Q: What does WC give for the (110) surface plane of silver astatide (AgAt) (space group F-43m) (d_slab = 11.7 Å) (remark: doubtful: the cells may differ in a second way, such as a distortion that only some of them made, so their differences needn't come from the stated change)?
A: The ionisation energy is 5.52 eV.

Task: estimate the r²SCAN result for BaAl4O7 (space group Pmn21).
Answer: onset of the high-absorption region (α ≥ 10/μm) 6.599 eV, 589 nm reflectivity 6.449 %, n(589 nm) 1.681, Im(ñ) at 589 nm 0.000, n(193 nm) 2.033 and Im(ñ) at 193 nm 0.129

Q: What does LDA give for a (110) film of Zr2Al3 (about 9 Å thick ({210} on the underlying cubic axes), with Ga for the outermost Al)?
A: The density of states N(E) averaged over approximately E_F ± 0.2 eV is 0.824 states/eV per atom.

Q: What does GGA-PBEsol give for La2Pt2Au (space group P4/mbm)?
A: The enthalpy of formation is -0.98 eV/atom.

Task: estimate the GAM result for gallium selenide (GaSe) (space group Fm-3m).
Answer: incompressibility 40 GPa
As measured, GaSe (P-6m2) has a bulk modulus of 34 GPa (give or take 2, by compression).

Q: What does MS-PBEl give for a Ca atom occupying an Y lattice site in yttrium oxytungstate (Y2WO6) (space group P42/mnm) (substitution level 1/8) (remark: doubtful: the moment doesn't fit the electron count, so bands are partly filled on this k-mesh)?
A: The computed largest gap near E_F is 2.865 eV and the computed highest occupied to lowest unoccupied eigenvalue gap is 0.000 eV.

Task: estimate the r2SCAN+rVV10 result for tin telluride (SnTe) (space group Pnma).
Answer: a-axis length 12.22 Å, length of lattice vector b 4.409 Å and c lattice constant 4.792 Å

Q: What does LDA give for a neutral As vacancy (site 4 of 4) in InGa6As4Sb3 (space group P1) (28-atom supercell, elemental reference states) (remark: doubtful: it includes the strain energy of another functional's geometry)?
A: The ΔE_f is 2.54 eV.

Task: estimate the r2SCAN+D3(BJ) result for neutral C on the S site in Sc8C3NS3 (space group R-3m) (30-atom supercell, elemental reference states).
Answer: ΔE_f 4.21 eV

Task: estimate the r²SCAN result for Pt3NiAl5 (space group P3m1).
Answer: density of states N(E) averaged over approximately E_F ± 0.4 eV 0.505 states/eV per atom

Task: estimate the r²SCAN result for a neutral Hf vacancy (11-fold site) in Hf6BGe2 (space group P31m) (27 atoms per supercell).
Answer: average outward displacement of the defect's nearest neighbors -0.033 Å and maximum atomic displacement in the host lattice 0.129 Å

Task: estimate the r²SCAN result for a Fe atom occupying a Bi lattice site in bismuth oxyselenide (Bi2O2Se) (space group I4/mmm) (substitution level 1/10).
Answer: total spin moment per cell 5 Bohr magnetons and highest spin magnetic moment among all atomic sites 3.847 Bohr magnetons